## H2SeO3 in P1, #1, at 6 GPa
GW (G0W0 from PBEsol) results
calculated bandgap energy: 6.06 eV

## NbCoPb in F-43m, #216, +4.5% biaxial strain in the (110) plane, other dimensions held
GW (G0W0 from PBE) results
calculated bandgap energy: 0.69 eV

## WCrO6 in P4mm, #99
LDA results
calculated bandgap energy: 0.00 eV

## zero-dimensional perovskite tetracesium lead hexabromide in R-3c, #167
HSE06@PBE results
calculated bandgap energy: 4.80 eV
lab value: optical gap 3.94 eV (single crystal, 295 K, optical absorption)

## Mg2Pd3O8 in P63mc
rSCAN results
calculated bandgap energy: 1.09 eV

## 24R-SiC in R3m, +3% shear strain between [1-100] and [0001]
GFN1-xTB (tight binding) results
calculated bandgap energy: 1.99 eV
lab value: unstrained SiC (24R, R3m): band gap 2.73 eV (indirect, exciton energy gap (exciton binding energy not added), low temperature, optical absorption and luminescence)

## KNa2BN2 in I4/mmm, #139, on the lattice of KAg2BN2
GGA-PBEsol results
calculated bandgap energy: 2.10 eV

## Ga3Al2Sb5 in R3m, #160, at 1.5 GPa
GGA-PBE results
calculated bandgap energy: 0.24 eV
lab value: Al0.4Ga0.6Sb (alloy, F-43m): band gap 1.16 eV (300 K, cast ingot, p-type 8.6e17 to 2.8e18 cm-3, optical)

## PtSnS in P213, #198, +2.25% shear strain between [110] and [001]
HSE06@PBE results
calculated bandgap energy: 1.03 eV

## ScGa5Al2O12 in R3, #146
GGA-PBEsol results
calculated bandgap energy: 3.47 eV

## zincblende SiGe
LDA (VWN) results
calculated bandgap energy: 0.53 eV
lab value: Si0.5Ge0.5 (alloy, amorphous): optical gap 1.45 eV (film, hydrogenated a-Si,Ge:H, about 50 at.% Ge, glow discharge, Tauc plot)

## Ba2ZrTiO6 in P4/mmm, #123, +1.5% uniaxial strain along [110]
r2SCANh results
calculated bandgap energy: 2.93 eV
lab value: unstrained Ba2ZrTiO6 (alloy, Pm-3m): band gap 3.3 eV (diffuse reflectance)

## Pb2ZrHfO6 in Pmm2, #25
vdW-DF-cx results
calculated bandgap energy: 2.62 eV

## BaSrTi2O6 in Pmm2, +1% biaxial strain in the (100) plane, other dimensions held
GGA-PBEsol results
calculated bandgap energy: 1.78 eV
lab value: Ba0.5Sr0.5TiO3 (alloy, Pm-3m): optical gap 3.96 eV (film)

## KSn2PCl6 in P4/mmm, #123, on the lattice of RbSn2PCl6
GGA-PBE results
calculated bandgap energy: 0.00 eV

## Ge3Si in P-4m2, #115
GGA-PBE results
calculated bandgap energy: 0.17 eV